Formula; Symmetry; Theory; Remark; Calculated minimum vertical band gap [eV]; experiment
WSSe; P-6m2, #187; GW (G0W0 from PBE); doubtful; 1.442; WSSe (alloy, P63/mmc): optical gap = 1.77 eV (1 layer, micro-photoluminescence peak)